Within PET-OMat-S (machine-learned potential), orthorhombic AgSbSn (space group Amm2) (remark: doubtful: it relaxed to a cell whose proportions differ from the given one's by over 8%; without LO-TO splitting) is found to have a maximum zone-center phonon frequency (no LO-TO splitting) of 97 1/cm.
trigonal In2Ga4PSb5 (space group P3m1) (-1.2% biaxial strain in the (11-20) plane) was studied in MACE-MPA-0 (machine-learned potential) (remark: without LO-TO splitting), where its maximum zone-center phonon frequency (no LO-TO splitting) equals 334 1/cm.
Within r2SCAN, orthorhombic NiCuAg8 (space group Cmmm) (-1.5% biaxial strain in the (001) plane) (remark: without LO-TO splitting) is found to have a maximum zone-center phonon frequency (no LO-TO splitting) of 206 1/cm.
Within PBEsol, hexagonal InFrTe2 (space group P63/mmc) (on the lattice of FrLuTe2) (remark: without LO-TO splitting) is found to have a maximum zone-center phonon frequency (no LO-TO splitting) of 158 1/cm.
Within PBEsol, Sr2MgAs2 (space group Cmc21) (remark: without LO-TO splitting) is found to have a maximum zone-center phonon frequency (no LO-TO splitting) of 282 1/cm.
ZrAgGa2 (space group P4/mmm) was studied in r2SCAN (remark: without LO-TO splitting), where its maximum zone-center phonon frequency (no LO-TO splitting) equals 222 1/cm.
Al5P2As2Sb (space group R3m) was studied in PBEsol (remark: without LO-TO splitting), where its maximum zone-center phonon frequency (no LO-TO splitting) equals 442 1/cm.
Within r2SCAN, monoclinic AlGa3Sb3As (space group Pm) (remark: without LO-TO splitting) is found to have a maximum zone-center phonon frequency (no LO-TO splitting) of 334 1/cm.
Within r2SCAN, orthorhombic Cu3SbS2Te2 (space group Cmm2) (remark: without LO-TO splitting) is found to have a maximum zone-center phonon frequency (no LO-TO splitting) of 308 1/cm.
AgAu2 (space group C2/m) was studied in SevenNet-l3i5 (machine-learned potential) (remark: without LO-TO splitting), where its maximum zone-center phonon frequency (no LO-TO splitting) equals 142 1/cm.
Within GAM, W (space group P6/mmm) (remark: without LO-TO splitting) is found to have a maximum zone-center phonon frequency (no LO-TO splitting) of 192 1/cm.
cubic SiC2N4 (space group Pn-3m) (at 4 GPa) was studied in r2SCAN (remark: without LO-TO splitting), where its maximum zone-center phonon frequency (no LO-TO splitting) equals 2533 1/cm.
tetragonal Cu4Ni (space group I4/m) (on the lattice of PdCu4) was studied in EAM (force field) (remark: without LO-TO splitting), where its maximum zone-center phonon frequency (no LO-TO splitting) equals 217 1/cm.
Within rVV10, rhombohedral VS2 (space group R-3m) (on the lattice of TaS2) (remark: without LO-TO splitting) is found to have a maximum zone-center phonon frequency (no LO-TO splitting) of 331 1/cm. In the lab, unstrained VS2 (P-3m1) shows a highest zone-centre phonon of 390 cm⁻¹ (powder, 5 K, far-infrared absorption in a CsI pellet).
Within PET-OMat-S (machine-learned potential), trigonal Ga2In4As3Sb3 (space group P3m1) (+0.5% uniaxial strain along [1-100]) (remark: without LO-TO splitting) is found to have a maximum zone-center phonon frequency (no LO-TO splitting) of 226 1/cm.
Within r2SCAN, cubic AlCoIrSc (space group F-43m) (remark: without LO-TO splitting) is found to have a maximum zone-center phonon frequency (no LO-TO splitting) of 326 1/cm.
Pb3Si (space group Pmma) was studied in SevenNet-l3i5 (machine-learned potential) (remark: doubtful: it relaxed to a cell whose proportions differ from the given one's by over 8%; without LO-TO splitting), where its maximum zone-center phonon frequency (no LO-TO splitting) equals 267 1/cm.
Within PET-OMat-S (machine-learned potential), wolframite-type MoNiO4 (+1.2% uniaxial strain along [100]) (remark: not the ground state; without LO-TO splitting) is found to have a maximum zone-center phonon frequency (no LO-TO splitting) of 799 1/cm. As measured, unstrained MoNiO4 (P2/c) has a highest zone-centre phonon of 852 cm⁻¹ (polycrystal, 295 K, Raman spectroscopy).
Within r2SCAN, trigonal Cu2BaGeS4 (space group P3121) (+0.8% biaxial strain in the (0001) plane) (remark: without LO-TO splitting) is found to have a maximum zone-center phonon frequency (no LO-TO splitting) of 385 1/cm.
Within SevenNet-l3i5 (machine-learned potential), tetragonal Zn2BeCaO4 (space group I-42m) (remark: without LO-TO splitting) is found to have a maximum zone-center phonon frequency (no LO-TO splitting) of 691 1/cm.
Within PET-OMat-S (machine-learned potential), tetragonal AgPd5Se (space group P4/mmm) (remark: without LO-TO splitting) is found to have a maximum zone-center phonon frequency (no LO-TO splitting) of 198 1/cm.
Within PBEsol, rhombohedral In5N2P2As (space group R3m) (remark: without LO-TO splitting) is found to have a maximum zone-center phonon frequency (no LO-TO splitting) of 517 1/cm.
Within MACE-MPA-0 (machine-learned potential), tetragonal CuLa2LiO2Te2 (space group P-4m2) (remark: without LO-TO splitting) is found to have a maximum zone-center phonon frequency (no LO-TO splitting) of 424 1/cm.
Within LDA, L10 ZnPt (space group P4/mmm) (remark: without LO-TO splitting) is found to have a maximum zone-center phonon frequency (no LO-TO splitting) of 224 1/cm.